First-principles data

Formula; Space group; Case; Method; Remark; Result; measured
Zn3STe2; I-4m2; -; DFT-PBE; -; "GH 24.65 GPa; E_VRH 63.53 GPa; elastic tensor component C11 90.17 GPa; elastic tensor component C12 22.25 GPa; elastic tensor component C13 39.38 GPa"; -
La5MnOs3O16; P-1, no. 2; -; PBE+U; -; maximum local spin moment 4.530 μB; -
TiSiO4; Pnc2, no. 30; -3% (001) biaxial strain; rigid-ion Morse (force field); doubtful: it relaxed to a cell whose proportions differ from the given one's by over 8%; volume per atom 9.5 Å3/atom; -
W3MoRu2; Amm2, no. 38; P = 8 GPa; DFT-PBEsol; -; D(E) averaged from about 0.2 eV below to about 0.2 eV above EF 0.802 states/eV per atom; -
ZrWC; P3m1, no. 156; under biaxial strain of -2.25% in the (11-20) plane, other dimensions fixed; RPBE; -; "D(E) averaged from about 0.2 eV below to about 0.2 eV above EF 0.560 states/eV per atom; mean Fermi speed 2.263 10⁵ m/s"; -
Hf3Si3N8; Pm, no. 6; -; DFT-PBEsol; -; "mass per unit volume 6.626 g/cm3; average nearest-neighbour interatomic distance 1.820 Å; unit-cell edge length a 7.843 Å; cell length b 3.149 Å; lattice parameter c 8.252 Å; cell angle beta (conventional cell) 115.9 deg"; -
Cu2NiSn; Amm2, no. 38; uniaxial [010] strain of +2.4%, laterally clamped; SevenNet-0 (machine-learned potential); -; "ΔE vs. the undeformed cell 3.901 meV/atom; axial stress under uniaxial loading (tensile positive) 3.656 GPa"; -
SrMn4O8; R-3m; -; PBE+U; -; ΔHf -2.14 eV/atom; -
WMoS2Te2; P-6m2, no. 187; P = 2 GPa; DFT (LDA); -; theoretical band-gap energy 0.00 eV; -
Na3Fe3NiO8; R-3m; +0.8% biaxial strain in the (0001) plane; DFT-PBEsol; doubtful; volume per atom 10.0 Å3/atom; -
GaAs; -; -; rSCAN; -; "GH 44.07 GPa; E_VRH 110.4 GPa; elastic tensor component C11 121.8 GPa; elastic tensor component C12 50.58 GPa; elastic tensor component C44 50.81 GPa"; shear modulus 46.6 GPa, Young's modulus 116 GPa, C11 119 GPa (cubic, 298 K), C12 53.8 GPa (zinc blende, 300 K), C44 59.4 GPa (zincblende, single crystal, pure)
Sn2OF2; C2/m, no. 12; -; DFT-r2SCAN; -; theoretical band-gap energy 2.68 eV; -
WSiO4; P-42_1m, no. 113; -; TPSS; -; ΔHf -2.14 eV/atom; -
Ga3As2Sb; P3m1, no. 156; -; r²SCANh; -; theoretical minimum vertical band gap 0.464 eV; -
WBiBr; P-6m2; -; PBE+D3(BJ); -; "mass per unit volume 11.54 g/cm3; average nearest-neighbour interatomic distance 2.793 Å; unit-cell edge length a 3.251 Å; lattice parameter c 14.86 Å; ⟨dNN⟩ (Bi site, 3-fold coordination) 2.906 Å"; -
BN; -; 2D form, strained +1.5% along both in-plane axes; MS2; -; theoretical minimum vertical band gap 5.109 eV; -
CsAg2Cl3; Cmcm; -; DFT-r2SCAN; -; me* 0.48 m_e; -
LaYO3; P-3m1, no. 164; +1% (10-10) biaxial strain; DFT-r2SCAN; -; volume per atom 15.1 Å3/atom; -
Pd8Ge3Si; Pmm2, no. 25; -; WC; -; D(E) averaged from about 0.4 eV below to about 0.4 eV above EF 0.467 states/eV per atom; -
HfZrSnSiO8; Pmmm, no. 47; -; DFT-PBEsol; -; volume per atom 11.4 Å3/atom; -
In4P2AsSb; R3m, no. 160; -; DFT-PBE; -; "elastic tensor component C44 21.90 GPa; ν_VRH 0.288; HV (empirical estimate) 3.631 GPa; isotropic aggregate VP 4.007 km/s; transverse elastic wave velocity in the polycrystal 2.186 km/s; ΘD (elastic) 234.6 K"; -
Ta3C2Si; P6_3/mmc, no. 194; -0.5% (0001) biaxial strain; DFT-r2SCAN; -; "unit-cell edge length a 3.144 Å; mass per unit volume 12.92 g/cm3; average nearest-neighbour interatomic distance 2.277 Å; minimum first-shell distance around C 2.194 Å; maximum first-shell C–neighbour separation r_max 2.231 Å"; -
Zn3SSeTe; P3m1, no. 156; -; DFT-PBEsol; without LO-TO splitting; ω_max(Γ) 303 cm-1; -
SnS2; P42/mnm; -; MACE-MPA-0 (machine-learned potential); doubtful: it includes the strain energy of another functional's geometry; ΔE relative to I4/m 109.4 meV/atom; -
B20 NiSi; -; under biaxial strain of +1.6% in the (001) plane, other dimensions fixed; DFT (LDA); -; theoretical band-gap energy 0.00 eV; unstrained NiSi (Pnma): band gap 0 eV (a metal, no gap)
Hg2STe; P3m1, no. 156; -; DFT-r2SCAN; -; "unit-cell edge length a 4.429 Å; lattice parameter c 14.47 Å; mass per unit volume 7.576 g/cm3; average nearest-neighbour interatomic distance 2.665 Å; minimum first-shell distance around Te 2.794 Å; maximum first-shell Te–neighbour separation r_max 2.843 Å"; -
SiSn; F-43m, no. 216; -; DFT-PBEsol; -; ΔE relative to P-3m1 -87.67 meV/atom; -
HfNb2O6; C222, no. 21; -; rev-vdW-DF2; doubtful: it includes the strain energy of another functional's geometry; ΔHf -2.66 eV/atom; -
Ge3Si; R3m, no. 160; -; DFT-PBE; -; theoretical minimum vertical band gap 0.222 eV; -
cubic BaZrO3; Pm-3m, no. 221; -0.5% strain applied along the [111] axis; DFT-PBE; -; "ΔE vs. the undeformed cell 0.295 meV/atom; axial stress under uniaxial loading (tensile positive) -1.081 GPa"; -
zincblende GaN; -; -; DFT-HSE06; -; theoretical minimum vertical band gap 2.792 eV; band gap 3.3 eV (zincblende, 0 K)
CuAlSSe; Cc, no. 9; -; DFT-r2SCAN; -; ⟨dNN⟩ (Cu site, 4-fold coordination) 2.366 Å; -